At the LAK level, tetragonal MgMnGe (P4/nmm) (ε_[001] = -2.25%, uniaxial) shows a magnetic moment per atom of 1.1 μ_B/atom.

According to DFT (r2SCAN), triclinic Mn₃Tl₂Te₆O₁₈ (P1̄) has a magnetic moment per atom of 0.2 μ_B/atom.

According to hybrid DFT (HSE06), a free-standing 2D crystal of CuBrCl has a magnetic moment per atom of 0.3 μ_B/atom.

At the DFT (PBE) level, rhombohedral MoCo (R3̄m) (+1.5% biaxial strain parallel to (0001), zero out-of-plane strain) shows a magnetic moment per atom of 0.0 μ_B/atom.

At the mBJ level, cubic perovskite KNiF₃ (ε_[110] = -2.4%, uniaxial) shows a magnetic moment per atom of 0.0 μ_B/atom.

According to AM05, spinel Co₂SiO₄ has a magnetic moment per atom of 0.9 μ_B/atom.

According to vdW-DF-cx, Li2FeMn3O8 (R3m) has a magnetic moment per atom of 0.3 μ_B/atom.

At the optB88-vdW level, cubic SrMnO₃ (Pm3̄m) shows a magnetic moment per atom of 0.0 μ_B/atom.

At the DFT (PBE) level, cubic MgCu₃O₄ (P4̄3m) (under an applied pressure of 16 GPa) shows a magnetic moment per atom of 0.3 μ_B/atom.

According to DFT (PBE), CrFeNi2 (Pmmm) (-0.8% biaxial strain in the (001) plane) has a magnetic moment per atom of 0.0 μ_B/atom.

According to DFT (PBE), monoclinic TiVO₄ (Pc) (ε_[001] = +0.5%, uniaxial) has a magnetic moment per atom of 0.2 μ_B/atom.

According to DFT (r2SCAN), rhombohedral LaSc₂RuO₆ (R3) (strained +4.5% in shear between [0001] and [11̄00]) has a magnetic moment per atom of 0.1 μ_B/atom.

At the PBE+U level, Y4MnO7 (C2/m) shows a magnetic moment per atom of 0.0 μ_B/atom.

At the WC level, cubic Ba₂ZnOsO₆ (Fm3̄m) shows a magnetic moment per atom of 0.2 μ_B/atom.

At the DFT (r2SCAN) level, tetragonal Rb₂Mn₆O₇ (P4₂/mnm) shows a magnetic moment per atom of 0.0 μ_B/atom.

According to PBE+U, rhombohedral SbFeO₃ (R3m) has a magnetic moment per atom of 0.0 μ_B/atom.

According to DFT (PBE), orthorhombic AuNi₉In₂ (Cmmm) (under an applied pressure of 6 GPa) has a magnetic moment per atom of 0.2 μ_B/atom.

At the DFT (PBE) level, MnZn (Pm-3m) shows a magnetic moment per atom of 1.4 μ_B/atom.

According to rev-vdW-DF2, tetragonal CdPb₃Cu₂O₆ (P4mm) has a magnetic moment per atom of 0.0 μ_B/atom.

According to DFT (PBEsol), tetragonal Ni₃Fe (I4/mmm) ((001) in-plane biaxial strain of -1.2%) has a magnetic moment per atom of 1.1 μ_B/atom. Experiment gives unstrained Ni3Fe (Pm-3m) a saturation moment per atom of 1.183 μB (magnetic induction).

According to DFT (r2SCAN), tetragonal Ba₂VRuO₆ (P4/mmm) (strained +1.2% in shear between [100] and [001]) (remark: doubtful) has a magnetic moment per atom of 0.2 μ_B/atom.

At the SCAN level, Mn2PtNi9 (P4/mmm) shows a magnetic moment per atom of 1.2 μ_B/atom.

According to DFT (r2SCAN), Cs3LaV2O8 (P21/m) has a magnetic moment per atom of 0.0 μ_B/atom.

At the DFT (PBE) level, Pb2TiVS6 (Pmm2) shows a magnetic moment per atom of 0.1 μ_B/atom.